DFT results

formula & space group & case & theory & remark & result & lab value \\
\hline
low quartz (silica) & - & (0001) face, 10.9-Å-thick slab & rSCAN & - & calculated direct band gap 4.359 eV & bulk SiO2 (P42/mnm): optical gap = 8.75 eV (single crystal, 290 K, optical absorption threshold) \\
Y$_3$ScIn$_4$Al$_4$N$_{12}$ & P3m1 & - & LAK & - & calculated largest E$_g$ near the Fermi energy 2.244 eV; calculated energy separation between the highest filled and lowest empty states 2.244 eV & - \\
aluminum gallium antimonide (Al$_3$GaSb$_4$) & P$\bar{4}$3m & neutral Al-site vacancy, 32-atom supercell, referenced to the pure elements & DFT-PBEsol & - & ΔE$_f$ 2.52 eV & - \\
TiGeSi & Fdd2 & (100) surface, 6.1 Å film & DFT (LDA) & - & DOS within ~0.2 eV of E$_F$ 0.771 states/eV per atom & - \\
Mg3ZnO4 & P4/mmm & (110) surface, 8.5 Å film & DFT-PBE & doubtful: it includes the strain energy of another functional's geometry & surface energy σ 0.77 J/m2 & - \\
rock-salt AgCl & Fm-3m & (001) surface, 16.3 Å film & r²SCAN+rVV10 & - & electron affinity χ 4.23 eV & AgCl (Fm-3m): electron affinity = 3 eV \\
CuPt-ordered GaAlAs$_2$ & - & (11$\bar{2}$0) face, 10.1-Å-thick slab & DFT-PBE & - & surface energy σ 0.64 J/m2 & - \\
palladium nickel tin germanide (Pd$_4$Ni$_2$SnGe$_2$) & Pm & - & DFT-r2SCAN & - & calculated band gap 0.00 eV & - \\